NaHSeO4 (P21/c): theory against experiment

Volume. Calculations give 13.25 Å³/atom with MACE-MPA-0+D3(BJ) (machine-learned potential), 14.02 Å³/atom with MACE-MPA-0 (machine-learned potential), 13.04 Å³/atom with SevenNet-0+D3(BJ) (machine-learned potential), 12.8 Å³/atom with r2SCAN and 13.89 Å³/atom with PBE. Experiment gives 13.01 Å³/atom (diffraction).